Computed values

## ordered Si3.5Ge1.5C2 (Imm2)
MACE-MPA-0 (machine-learned potential) results
V/N: 14.1 Å³ per atom

## Ga2PbTe4 (I-4m2)
GGA-PBE results
V/N: 31.5 Å³ per atom

## As2Se3 (arsenic(III) selenide) (C2/m)
PBEsol+D3 results
V/N: 22.0 Å³ per atom
measured: volume = 23.13 Å³/atom (diffraction)

## TaWCo6 (P-6m2)
GGA-PBEsol results
remark: doubtful
V/N: 11.3 Å³ per atom

## CSi7 (I-42m)
GGA-PBE results
V/N: 17.4 Å³ per atom

## AlB3As4 (Imm2)
PBE+D3(BJ) results
V/N: 19.0 Å³ per atom

## zinc-blende GaN (F-43m), +3% biaxial strain in the (110) plane
r²SCAN results
V/N: 11.9 Å³ per atom
measured: unstrained GaN (P63mc): volume = 11.52 Å³/atom (diffraction)

## ordered Ba0.5Sr0.5RuO3 (Fm-3m), under biaxial strain of -0.5% in the (111) plane
GGA-PBEsol results
V/N: 12.3 Å³ per atom

## Ba3BPO3 (P6_3/mmc), under biaxial strain of +2% in the (0001) plane
r²SCAN results
V/N: 22.9 Å³ per atom
measured: unstrained Ba3BPO3 (P63/mmc): volume = 22.13 Å³/atom (diffraction)

## SeO2 (selenium(IV) oxide) (P4_12_12)
SevenNet-0 (machine-learned potential) results
V/N: 16.3 Å³ per atom
measured: SeO2 (P42/mbc): volume = 14.65 Å³/atom (173 K, diffraction)

## ordered Ba0.5Sr0.5WO3 (Fm-3m)
GGA-PBEsol results
V/N: 12.8 Å³ per atom

## ZrEuGeO5 (P-1)
PBE+U results
V/N: 14.6 Å³ per atom

## Na (sodium) (Im-3m)
r²SCAN results
V/N: 37.7 Å³ per atom
measured: volume = 37.71 Å³/atom (5 K, diffraction)

## ordered ZnS0.75Te0.25 (Cm), at 4 GPa
PET-OMat-S+D3(BJ) (machine-learned potential) results
V/N: 20.4 Å³ per atom

## monoclinic zinc tungstate, under biaxial strain of +2% in the (100) plane
GGA-PBE results
V/N: 11.7 Å³ per atom
measured: unstrained ZnWO4 (P2/c): volume = 11.03 Å³/atom (diffraction)

## BiSbSeTe2 (R3m), under biaxial strain of -0.75% in the (0001) plane
PET-OMAD-S+D3(BJ) (machine-learned potential) results
V/N: 28.7 Å³ per atom

## ordered Ta0.5Nb1.5CN (R-3m), under biaxial strain of +1.6% in the (0001) plane
GGA-PBE results
V/N: 11.2 Å³ per atom

## InBN2 (Amm2)
rev-vdW-DF2 results
V/N: 11.7 Å³ per atom

## SnAlCr4C2 (P-6m2)
PET-OMat-S (machine-learned potential) results
V/N: 12.0 Å³ per atom

## Na3P (sodium phosphide) (Fm-3m)
GGA-PBEsol results
V/N: 20.8 Å³ per atom
measured: Na3P (P63/mmc): volume = 23.32 Å³/atom (165 K, diffraction)

## Ga2Mn3Lu3Si (P-6), under biaxial strain of -1% in the (0001) plane
GGA-PBEsol results
V/N: 17.1 Å³ per atom
measured: unstrained Ga2Mn3Lu3Si (P-62m): volume = 18.78 Å³/atom (diffraction)

## FePt2Ni (P4/mmm)
EAM (force field) results
V/N: 12.7 Å³ per atom

## antiperovskite tetracobalt nitride, uniaxial strain ∥ [111]: +2.4%
SevenNet-l3i5 (machine-learned potential) results
V/N: 10.4 Å³ per atom

## ordered Ge0.5Si2.5N4 (Pm), under biaxial strain of -1.2% in the (100) plane
PET-MAD-S 1.6 (machine-learned potential) results
V/N: 10.5 Å³ per atom

## MgCd2Sn3O6 (P3m1)
MACE-MPA-0 (machine-learned potential) results
V/N: 17.0 Å³ per atom

## AgLaSb2 (P4/nmm), under biaxial strain of -2.4% in the (100) plane
GGA-PBEsol results
V/N: 24.8 Å³ per atom

## CoFe2O4 (cobalt ferrite) (Fd-3m)
rigid-ion Morse (force field) results
V/N: 10.3 Å³ per atom

## TiVO3 (Pm-3m), at 4 GPa
GGA-PBEsol results
V/N: 10.7 Å³ per atom

## CuGe2 (I4/mcm), initially I4/mcm
GGA-PBEsol results
V/N: 15.7 Å³ per atom

## ordered In0.75Ga0.25Se (I422), at 0.5 GPa
PET-MAD-S 1.6 (machine-learned potential) results
V/N: 26.6 Å³ per atom

## TiGeO4 (P-421m)
MACE-MPA-0+D3(BJ) (machine-learned potential) results
V/N: 10.0 Å³ per atom

## In2GaAs3 (I-4m2)
DFT-LDA results
V/N: 25.8 Å³ per atom